Calculated properties

Q: What does r²SCAN+rVV10 give for Y5Nb2O12 (C2/m)?
A: The largest local moment is 0.18 μ_B, the magnetic polarization J is 0.00 T and the magnetic energy difference ΔE = E_other − E_FM (lowest-energy other order) is -19 meV per magnetic atom.

Q: What does HSE06 give for CaBi3O6 (C2/c)?
A: The theoretical bandgap energy is 2.03 eV.

Q: What does r²SCAN give for a Cu2InO4(101) slab (I41/a)?
A: The γ_surf is 1.38 J/m^2.

Q: What does r²SCAN give for SmAlO3 perovskite?
A: The bulk modulus K is 200 GPa.
In experiments on it, the bulk modulus is 198 GPa (orthorhombic perovskite, Brillouin scattering).

Q: What does r²SCAN give for a Mn2Ni(100) slab (Pnma)?
A: The γ_surf is 2.10 J/m^2.

Q: What does r²SCAN+rVV10 give for KSb2Se4 (P-1)?
A: The theoretical bandgap energy is 1.25 eV.

Task: estimate the r²SCAN+U, scaled to measurement result for La2MgSnO6 (P21/c).
Answer: Mn²⁺ luminescence energy from r2SCAN+U 1.76 eV

Q: What does r²SCAN+rVV10 give for a L12 NbZn3(221) slab?
A: The γ_surf is 2.47 J/m^2.

Task: estimate the r²SCAN result for spinel CdIn2O4 (Fd-3m).
Answer: net spin moment 0.00 μ_B/atom

Q: What does r²SCAN give for Nb3AlN (Cmcm)?
A: The ρ is 7.23 g/cm³, the E_hull (compound itself excluded from the hull) is 49 meV atom⁻¹, the E_coh is 6.30 eV atom⁻¹ and the total density of states (TDOS) at E_F is 0.49 per eV per atom.

Task: estimate the r²SCAN result for Li2FeI4 (P-42m).
Answer: net spin moment 0.00 μ_B/atom

Q: What does r²SCAN give for A15 V3As (Pm-3n)?
A: The G is 117 GPa and the elastic modulus is 297 GPa.

Task: estimate the r²SCAN+rVV10 result for UReB4 (Pbam).
Answer: net spin moment 0.00 μ_B/atom

Q: What does r²SCAN+rVV10 give for Hf3Te (I-4)?
A: The minimum swap energy ΔE_swap over pairs of unlike atoms is 2.17 eV.

Task: estimate the r²SCAN+rVV10 result for the (001) surface of TiSn2O4 (P42/mbc) (remark: about 0.6 eV less on a face of like energy).
Answer: ionisation potential from a semi-local functional 5.34 eV and electron affinity (semilocal DFT) 4.13 eV

Q: What does r²SCAN+U give for CuMnO2 (C2/m)?
A: The largest local moment is 3.36 μ_B, the magnetic polarization J is 0.00 T and the magnetic energy difference ΔE = E_other − E_FM (lowest-energy other order) is -31 meV per magnetic atom.
In experiments on CuMnO2 (C2/m), the ordered moment is 3.03 μB (for Mn, 4 K, neutron powder diffraction).

Q: What does r²SCAN give for ordered Mg0.75Cd0.25S (P-43m)?
A: The optical dielectric constant calculated with r2SCAN is 4.13.

Q: What does r²SCAN+U give for HfV2O6 (Pbcn)?
A: The ρ is 6.81 g/cm³ and the E_hull (compound itself excluded from the hull) is 18 meV atom⁻¹.

Task: estimate the HSE06 result for SrLaO2(O2) (Cm).
Answer: theoretical bandgap energy 1.63 eV

Task: estimate the an optimally tuned hybrid (PBE-based) result for KZnAs (P63/mmc).
Answer: tuned amount of Fock exchange in the short range 29.4 % and second central moment of the Wannier function used in the tuning procedure 3.72 Å²

Q: What does r²SCAN give for ScMo2O6 (P42/mnm) (NM calculation)?
A: The atomic volume is 11.3 Å³/atom.

Q: What does r²SCAN give for Zr2IrCu (Pmc21)?
A: The net spin moment is 0.00 μ_B/atom.

Q: What does HSE06 give for Sc2TiO5 (Cmc21)?
A: The HSE06 minimum same-k energy spacing from the lowest conduction band to the next near the conduction band minimum (up to 5 eV) is 0.00 eV.

Task: estimate the r²SCAN result for Li2Ge2O5 (Ccc2).
Answer: ρ 3.52 g/cm³, E_hull (compound itself excluded from the hull) 26 meV atom⁻¹ and E_coh 4.79 eV atom⁻¹